DFT results

Compound	Space group	Case	Functional	Mean atomic volume [Å³/atom]	measured
YNiSb	F-43m	-	rSCAN	21	volume = 20.96 Å³/atom (diffraction)
quartz (SiO2)	P3121	(0001) biaxial strain, ε = -1.2%	BKS (force field)	12	unstrained SiO2 (P3221): volume = 12.56 Å³/atom (diffraction)
O3-NaCoO2	-	-	LDA	9	-
zinc-blende GaSb	F-43m	-	revPBE+D3(BJ)	28	-